Computed values

Crystal, Symmetry, System, Theory, Remark, Result, experiment
K2SiAs2, Ibam, "Al substituting for Si, 1 in 10", PET-MAD-S 1.6 (machine-learned potential), -, substitution energy -0.6 eV, -
Ba2LaNbO6, I4/m, "neutral La vacancy, 40-atom cell, from the pure elements", GGA-PBEsol, -, defect formation energy 11.8 eV, -
titanium mononitride, Pm3̄m, -, r2SCAN meta-GGA, -, average volume per atom 12 A^3/atom, TiN (Fm-3m): volume 9.49 Å³/atom (diffraction)
Au₄Cu₂Zn₃(001) surface, C2/m, 5.9 Å slab, r2SCAN meta-GGA, -, E_surf 0.9 J/m², -
CaAuBi, Cmc21, "Mg substituting for Au, 1 in 8", GGA-PBEsol, -, substitution energy 0.8 eV, -
Mg₃Y₃PdCuGa, P6̄, "cadmium atom occupying a copper lattice site, 16.7% Cd-doped", r²SCAN+SOC, -, density of states within about 0.4 eV of the Fermi energy 0.670 states/eV per atom, -
ZrInSn, Cmcm, "(001) surface, 10.4 Å film", r²SCAN+SOC, doubtful, density of states within about 0.2 eV of the Fermi energy 0.437 states/eV per atom, -
Sc₆Zn₅Sn, Cmmm, -, LDA (VWN), -, density of states within about 0.4 eV of the Fermi energy 0.777 states/eV per atom, -
LaNiGe, P4/nmm, "neutral lanthanum interstitial, 24-atom simulation cell, with respect to the elemental phases", r2SCAN meta-GGA, -, defect formation energy 2.4 eV, -
CaCu₂Si(112̄0) surface, R3̄m, 4.1 Å slab, MS0, -, conduction band minimum below the vacuum level 3.7 eV, -
Ga₃NAsSb(100) surface, Imm2, 5.6 Å slab, r²SCAN+SOC, doubtful: it includes the strain energy of another functional's geometry, E_surf 0.6 J/m², -
Zr₂MoAu(110) surface, P4/mmm, 4.8 Å slab, r2SCAN meta-GGA, doubtful, density of states within about 0.2 eV of the Fermi energy 0.775 states/eV per atom, -
Cd₅S₄Se, I4̄, "neutral vacancy on the cadmium sublattice (next to 4 S), 30-atom simulation cell", r2SCAN meta-GGA, "doubtful: the moment doesn't fit the electron count, so bands are partly filled on this k-mesh", total magnetic moment per cell 1.777 μ_B; largest on-site spin moment 0.209 μ_B, -
MgMnAu₂(110) surface, P4/mmm, 11.3 Å slab, DFT-LDA, doubtful: it includes the strain energy of another functional's geometry, E_surf 1.3 J/m², -
CaPb₂Te₃, Immm, -, HSE06 hybrid DFT, -, computed energy band gap 1.6 eV, -
Ti₃SiC, Pnma, -, r2SCAN meta-GGA, -, computed energy band gap 0.0 eV, -
Ag₂HfP₂, C2/m, -, r2SCAN meta-GGA, -, cell length a 6.874 Å; b 3.970 Å; cell length c 6.726 Å; D_calc 8.254 g/cm^3; average distance from each atom to its closest neighbor 2.579 Å; mean bond length at the Ag site for 4-fold coordination 2.615 Å, -
Ag₇Al, C2/m, "neutral vacancy on the silver sublattice (next to 12 Ag), 32-atom simulation cell", BEEF-vdW, -, density of states within about 0.4 eV of the Fermi energy 0.297 states/eV per atom, -
Ca4PtAu, P4/mmm, -, PET-OMat-S (machine-learned potential), without LO-TO splitting, highest Γ-point phonon frequency 212 cm⁻¹, -
Na₂Ta₂SeS₃(112̄0) surface, P3m1, 6.8 Å slab, GGA-PBEsol, -, E_surf 1.3 J/m², -
YHfIr₂, P4/mmm, -, HSE06 hybrid DFT, doubtful: it includes the strain energy of another functional's geometry, formation energy -1.1 eV per atom, -
thallium nickelate(100) surface, Pnma, 8.0 Å slab, PBEsol+DMFT, -, largest paramagnetic-state d-shell local moment at long times 1.007 μ_B; instantaneous d-shell moment (maximum over sites) 1.432 μ_B, -
TaMn4Al3, P4/mmm, "(110) surface, 6.3 Å film", r²SCAN+rVV10, -, E_surf 2.0 J/m², -
AgCu₂PS₄, Pmn2₁, "manganese atom occupying a phosphorus lattice site, 1 of 4 replaced", GGA-PBEsol, doubtful, computed maximum gap around the Fermi energy 0.339 eV, -